Sr$_4$MgTe$_5$ [R$\bar{3}$m], on the lattice of Ca4MgTe5
functional: hybrid DFT (HSE06)
calculated minimum vertical band gap: 2.876 eV

In3Sc2Au2Zn [P-4m2]
functional: DFT (r2SCAN)
density of electronic states g(E) within roughly 0.2 eV on either side of the Fermi level: 0.395 states/eV per atom

Ta$_2$ZrSi$_6$ [C222]
functional: DFT (r2SCAN)
room-temperature resistivity: 16 μΩ·cm

MgZnSe2 [P3m1], -2% uniaxial strain along [0001]
functional: DFT (r2SCAN)
average transverse strain: 0.568 %

TiAg$_2$ [P6/mmm]
functional: hybrid DFT (HSE06)
formation enthalpy: 0.2 eV/atom

Pt$_2$Al$_3$ [P$\bar{3}$m1]
functional: HSE12s
density of electronic states g(E) within roughly 0.2 eV on either side of the Fermi level: 0.156 states/eV per atom

CaZnSn [P6$_3$mc], at 0.5 GPa
functional: SevenNet-l3i5 (machine-learned potential)
lowest q = 0 optical phonon frequency ν$_{opt}$ (minus sign if imaginary): 76.89 1/cm

Hf2VRu [P4/mmm]
functional: DFT (LDA)
remark: not the ground state
density of electronic states g(E) within roughly 0.2 eV on either side of the Fermi level: 1.323 states/eV per atom
avg. Fermi velocity v$_F$: 3.526 10⁵ m/s
highest spin moment of any atom: 0.000 μ_B
near-E$_F$ spin polarization: -13.35 %

LaSeF [P4/nmm], on the lattice of LaSF
functional: DFT-PBEsol
calculated minimum vertical band gap: 0.803 eV
experimental value: unstrained LaSeF (P4/nmm): band gap = 2.3 eV (powder, diffuse reflectance)

Cd$_3$Hg$_3$Se$_2$Te$_4$ [Cm]
functional: DFT (r2SCAN)
lattice parameter along the a axis: 16.82 Å
unit-cell edge length b: 4.548 Å
lattice parameter c: 10.81 Å
ρ: 6.704 g cm⁻³
mean NN distance: 2.742 Å
β (conventional cell): 105.7 degrees

Ge5SSeTe3 [Cm]
functional: PET-MAD-S 1.6 (machine-learned potential)
mean atomic volume: 26 A^3/atom

Ba$_2$ScTaO$_6$ [P4/mmm]
functional: MACE-MPA-0 (machine-learned potential)
elastic stiffness coefficient c$_{44}$: 91.97 GPa
Hill-averaged Poisson ratio: 0.237
v$_L$ (polycrystal): 6.227 km s⁻¹
S-wave velocity of the polycrystalline material: 3.654 km s⁻¹
θ$_D$ from the mean sound velocity: 495.5 K

HfNbRuZn [I4/mmm], +1.12% shear strain between [001] and [110]
functional: DFT-PBEsol
remark: without LO-TO splitting
ω$_{max}$(Γ): 217 1/cm

MgPtPdSn [F$\bar{4}$3m]
functional: HSEsol
lowest q = 0 optical phonon frequency ν$_{opt}$ (minus sign if imaginary): 87.10 1/cm

BaZrPb$_2$O$_6$ [P4mm]
functional: hybrid DFT (HSE06)
remark: without LO-TO splitting
ω$_{max}$(Γ): 701 1/cm

Li2BaTiO4 [I-42m]
functional: sX-LDA
mean atomic volume: 12 A^3/atom

AuLiCu$_2$ [P4/mmm]
functional: DFT (r2SCAN)
mean atomic volume: 13 A^3/atom

BaGaGeF [P4/nmm]
functional: hybrid DFT (HSE06)
calculated band-gap energy: 0.0 eV

InTa3B8 [P6/mmm]
functional: r²SCAN+SOC
density of electronic states g(E) within roughly 0.4 eV on either side of the Fermi level: 0.244 states/eV per atom

CaAl2O4 [P21/m]
functional: rigid-ion Morse (force field)
mean atomic volume: 10 A^3/atom
experimental value: CaAl2O4 (P21/c): volume = 12.76 Å³/atom (diffraction)

CsZnTlF$_4$ [I4mm]
functional: DD-r²SCANH+SOC
calculated band-gap energy: 7.1 eV

Zn$_2$SnO$_4$ [I$\bar{4}$2m]
functional: DFT (r2SCAN)
lowest q = 0 optical phonon frequency ν$_{opt}$ (minus sign if imaginary): 126.4 1/cm
mean clamped-ion dielectric constant: 3.946
orientationally averaged refractive index in the long-wavelength limit: 1.986
experimental value: Zn2SnO4 (Fd-3m): electronic permittivity = 4.13 (film, optical reflectance), refractive index = 2

HfGe2 [P6222]
functional: rev-vdW-DF2
lowest q = 0 optical phonon frequency ν$_{opt}$ (minus sign if imaginary): 83.79 1/cm

Sr$_2$SeH$_2$ [I4/mmm]
functional: DFT (LDA)
mean clamped-ion dielectric constant: 5.240
orientationally averaged refractive index in the long-wavelength limit: 2.289
refractive index difference n$_e$ − n$_o$: 0.018

Mg$_4$SnTe$_5$ [Immm]
functional: DFT (r2SCAN)
formation enthalpy: -0.8 eV/atom

Ga4AlBAs6 [P3m1]
functional: MGGAC
calculated band-gap energy: 0.8 eV

Cu2InMnSe4 [I-42m]
functional: DFT (r2SCAN)
lowest q = 0 optical phonon frequency ν$_{opt}$ (minus sign if imaginary): 61.75 1/cm

FeCo2Ni5 [P2/m]
functional: PET-OMat-S (machine-learned potential)
formation enthalpy: 0.0 eV/atom

KLiSe [P$\bar{6}$m2]
functional: WC
mean atomic volume: 26 A^3/atom
experimental value: KLiSe (P4/nmm): volume = 24.62 Å³/atom (diffraction)

In$_4$As$_3$Sb [R3m], -1% biaxial strain in the (0001) plane
functional: N12
lowest q = 0 optical phonon frequency ν$_{opt}$ (minus sign if imaginary): 31.80 1/cm

Zr2SnN [R3m], on the lattice of Ti2SnN
functional: DFT (r2SCAN)
density of electronic states g(E) within roughly 0.2 eV on either side of the Fermi level: 0.274 states/eV per atom
avg. Fermi velocity v$_F$: 7.448 10⁵ m/s
Drude ħω_p (rms average over x, y and z): 5.477 eV
ħω_p,ab: 6.344 eV
Drude ħω_p (c-axis component): 3.081 eV
bulk resistivity × MFP, directional mean: 13.08 10⁻¹⁶ Ω m²

B$_4$P$_2$AsSb [Amm2]
functional: GFN1-xTB (tight binding)
calculated minimum vertical band gap: 1.114 eV